First-principles data

We ran PW91 on Mg2TiSnO6 [R3] and found that its calculated band gap is 3.19 eV.
We ran HSE on Cu3NbSe2S2 [Cmm2] and found that its calculated band gap is 2.37 eV.
When CuLaOS [P4/nmm, #129] is calculated with GGA-PBEsol, the calculated band gap is 1.57 eV. Experiment gives CuLaOS (P4/nmm) a band gap of 3.1 eV (298 K).
When VTaSe8 [P422, #89] is calculated with GGA-PBE, the calculated band gap is 0.00 eV.
When Be2SiGeAs4 [I-4, #82] is calculated with PBE+D3(BJ), the calculated band gap is 0.61 eV.
We ran r2SCAN+rVV10 on a sheet of PbBr2 [P3m1] (1 layer) and found that its calculated band gap is 3.21 eV. Experimentally, bulk PbBr2 (Pnma) has a band gap of 4.1 eV (8 K, two-photon excitation spectroscopy).
When Ti2PbBaO6 [I4mm, #107] is calculated with HSE, the calculated band gap is 3.75 eV.
When baddeleyite-type HfO2 is calculated with GGA-PBE, the calculated band gap is 4.10 eV. Experiment gives it a band gap of 5.7 eV (monoclinic).
We ran PBE0@PBE on HgCd2STe2 [Imm2, #44] and found that its calculated band gap is 1.46 eV.
When Li3LaCS [P3m1] is calculated with HSE06@PBE (remark: doubtful: the step to a band edge, which was taken from another method's bands, may not hold here), the calculated band gap is 2.54 eV.
When the (1 1 0) surface plane of zincblende Si0.5Ge0.5 (slab thickness 9.9 Å, H-passivated) is calculated with HSE06@PBE, the calculated band gap is 1.70 eV. Measurements on Si0.5Ge0.5 (alloy, amorphous) find an optical gap of 1.45 eV (film, hydrogenated a-Si,Ge:H, about 50 at.% Ge, glow discharge, Tauc plot).
We ran HSE06@PBE on the (001) surface of AlN [Fm-3m] (10.1 Å film) and found that its calculated band gap is 4.45 eV. In the lab, bulk AlN (wurtzite, P63mc) shows a band gap of 6.1 eV (0 K).
We ran DFT-LDA on the (10-10) surface of 4H-SiC [P63mc] (8.0 Å film, hydrogen-capped) and found that its calculated band gap is 2.79 eV. Experiment gives bulk SiC (4H, P63mc) a band gap of 3.2 eV (300 K).
When the (100) surface of HfWTe8 [P422] (6.5 Å film) is calculated with GGA-PBEsol, the calculated band gap is 0.00 eV.
We ran PBE0 on Zn5CdS6 [P31m] and found that its calculated band gap is 3.75 eV.
We ran GLLB-SC on the (110) surface of anatase TiO2 [I41/amd] (6.7 Å film) and found that its calculated band gap is 4.25 eV. When bulk TiO2 (anatase, I41/amd) is measured, the band gap is 3.2 eV.
When ScAlN2 [P4/mmm] is calculated with DFT-LDA, the calculated band gap is 0.50 eV.
We ran AM05 on the (1 1 1) surface plane of cuprite (Cu2O) (slab thickness = 4.9 Å) and found that its calculated band gap is 0.77 eV. In experiments on bulk Cu2O (Pn-3m), the band gap is 2.17 eV.
When the (010) surface of Ta2VCN2 [Amm2] (18.1 Å film) is calculated with GGA-PBE, the calculated band gap is 0.00 eV.
When Na3HF2 [C2/m, #12] is calculated with HSE06@PBE, the calculated band gap is 5.34 eV.
When AlNaKCsH6 [F-43m, #216] is calculated with HSE06@PBE, the calculated band gap is 3.33 eV.
When LaCo2Ge2 [I4/mmm] is calculated with r²SCAN, the calculated band gap is 0.00 eV.
We ran WC on a (111) film of Rh (thickness ~9 Å, Cu replacing the outermost Rh atoms) and found that its calculated band gap is 0.00 eV.
We ran GGA-PBEsol on a (110) film of Au (about 13 Å thick) and found that its calculated band gap is 0.00 eV.
We ran r2SCAN+D3(BJ)-ATM+SOC on SnIn3Cu2Au2 [P3m1, #156] and found that its calculated band gap is 0.00 eV.
When the (11-20) surface plane of ordered In0.5Ga0.5As [P3m1, #156] (slab thickness = 6.2 Å) is calculated with r2SCAN0, the calculated band gap is 2.35 eV. Experiment gives bulk In0.5Ga0.5As (alloy, F-43m) a band gap of 0.81 eV.
When the (1 0 0) surface plane of AuPS4 [I-4, #82] (slab thickness = 13.1 Å) is calculated with HSEsol, the calculated band gap is 1.20 eV.
We ran GGA-PBEsol on the (10-10) surface plane of B4 ZnO (slab thickness = 5.6 Å) and found that its calculated band gap is 1.28 eV. When bulk ZnO (P63mc) is measured, the band gap is 3.2 eV (bulk).
When GaLaSrO4 [I4mm, #107] is calculated with LAK, the calculated band gap is 3.92 eV.
When a (110) film of CuPtHf2 (roughly 9 angstroms thick) is calculated with GGA-PBE, the calculated band gap is 0.00 eV.
We ran HSEsol on BiSbSeTe2 [P21/m, #11] and found that its calculated band gap is 0.45 eV.
We ran PBE+D3(BJ) on a sheet of rhombohedral Sb2Se3 (1L) and found that its calculated band gap is 0.60 eV. In the lab, bulk Sb2Se3 (orthorhombic, Pnma) shows a band gap of 1.2 eV (0 K, approximate).